First-principles data

According to PBE0, WMoTe4 (P-6m2) has a calculated E_g (direct) of 2.005 eV.
According to PBE0@PBE, rh-In2O3 ((0001) biaxial strain, ε = -1%) has a calculated E_g (direct) of 3.170 eV. In experiments on unstrained In2O3 (cubic, Ia-3), the band gap is 2.8 eV (direct).
At the DFT-PBE level, a two-dimensional (2D) nanosheet of NbOBrI (ε_biax = +3% in plane) (remark: doubtful) shows a calculated E_g (direct) of 1.140 eV.
At the DFT-PBEsol level, ordered GaSe0.25S0.75 (P3m1, trigonal) shows a calculated E_g (direct) of 1.372 eV.
At the DFT-PBE level, Al5In2BN8 (P3m1, trigonal) shows a calculated E_g (direct) of 0.911 eV.
According to DFT-PBE, a two-dimensional (2D) nanosheet of GaIn3Se3S (ε_biax = -2.4% in plane) has a calculated E_g (direct) of 2.050 eV.
According to DFT-r2SCAN, Pb3Sr2BaO9 (P4/mmm, tetragonal) (at the lattice parameters of BaSr2Ti3O9) (remark: doubtful) has a calculated E_g (direct) of 2.821 eV.
According to DFT-HSE06, Cs2Pb2Cl3Br3 (P-4m2) (+3% biaxial strain in the (001) plane, other dimensions held) has a calculated E_g (direct) of 2.857 eV. In experiments on unstrained CsPbBr1.5Cl1.5 (alloy, Pnma), the band gap is 2.6 eV (diffuse reflectance).